- Co2Ni2SnU (Imm2), 1/1 superlattice: LDA E_f -0.20 eV atom⁻¹
- Ce2IrPtSi2 (Imm2), 1 + 1 superlattice: GGA-PBEsol E_f -0.98 eV atom⁻¹
- NbZnCd2 (P4/mmm): GGA-PBEsol E_f 0.06 eV atom⁻¹
- antiperovskite OSnSr3 (Pm-3m): r²SCAN E_f -1.70 eV atom⁻¹
- AsSbSc2 (R-3m): GGA-PBEsol E_f -1.18 eV atom⁻¹
- CrB-type nickel monoboride: r²SCAN E_f -0.24 eV atom⁻¹; vs experiment: formation enthalpy = -46 kJ/mol (quoted from thermochemical reference data)
- YLuTa2S8 (P2/m), 1 + 1 superlattice: SevenNet-0+D3(BJ) (machine-learned potential) E_f -1.41 eV atom⁻¹
- Mo3Nb2Ta4W3 (R-3m), 1/1 superlattice: HSE E_f 0.00 eV atom⁻¹